DFT results

Hf₂GeSb₃ (space group P-4m2) by r2SCAN → atomic volume 22.2 A^3/atom
InRb₂Ge₄As₇ (space group Cm), spin-unpolarized by r2SCAN+rVV10 → atomic volume 28.1 A^3/atom
Mg2Si2As3P (space group C2) by r2SCAN+rVV10 → atomic volume 22.5 A^3/atom
As₂S₃O₁₂ (space group P2₁/c) by HSE06+D3 → atomic volume 13.8 A^3/atom [lab value: volume = 14.04 Å³/atom (diffraction)]
Sc₅SbTe₄ (space group I4/m) by r2SCAN → atomic volume 25.5 A^3/atom
Hf₄MgN₅ (space group I4/m) by r2SCAN → atomic volume 11.3 A^3/atom
Pd₁₃Fe₃ (space group Amm2) by r2SCAN → atomic volume 14.6 A^3/atom
PbCaTe₂ (space group I4₁/amd) by r2SCAN → atomic volume 33.9 A^3/atom
Zn₂HgMgS₄ (space group I-42m) by r2SCAN+rVV10 → atomic volume 21.5 A^3/atom
SnZnCo₂ (space group Fm-3m) by r2SCAN+rVV10 → atomic volume 13.1 A^3/atom
Sc4Pd3Cu (space group P4/mmm) by r2SCAN → atomic volume 17.6 A^3/atom
Bi2Te3 (space group C2/m) by optB86b-vdW → atomic volume 33.9 A^3/atom [lab value: Bi2Te3 (R-3m): volume = 33.95 Å³/atom (diffraction)]
Al₁₀ZnO₁₆ (space group R3m) by HSE06 → atomic volume 9.3 A^3/atom
Co2V2O7 (space group P21/c) by r2SCAN+U → atomic volume 11.7 A^3/atom [lab value: volume = 11.71 Å³/atom (diffraction)]
Pt₂CuS₄ (space group P2/m) by HSE06+D3 → atomic volume 17.2 A^3/atom
Sn₂Sc₂O₇ (space group Pmmn) by r2SCAN → atomic volume 11.5 A^3/atom
Pd₂₅Ge₉ (space group P-3) by r2SCAN+rVV10 → atomic volume 14.7 A^3/atom
Zr3GeO (space group Cmcm) by r2SCAN → atomic volume 16.8 A^3/atom
K2CdSnO4 (space group I-4) by r2SCAN → atomic volume 18.0 A^3/atom
NbAs (niobium monoarsenide) (space group I4₁md) by r2SCAN → atomic volume 17.6 A^3/atom [lab value: volume = 17.39 Å³/atom (diffraction)]
NaTi2O4 (space group Pnma) by r2SCAN → atomic volume 10.4 A^3/atom [lab value: volume = 10.51 Å³/atom (diffraction)]
SnAg₂Te₂Se (space group Cmc2₁) by HSE06+D3 → atomic volume 30.0 A^3/atom
cubic strontium tin oxide (space group Pm-3m) by r2SCAN → atomic volume 13.4 A^3/atom [lab value: SrSnO3 (Pnma): volume = 13.07 Å³/atom (diffraction)]
Ca₂SnO₄ (dicalcium stannate) (space group Pbam) by r2SCANh → atomic volume 12.9 A^3/atom [lab value: volume = 13.02 Å³/atom (diffraction)]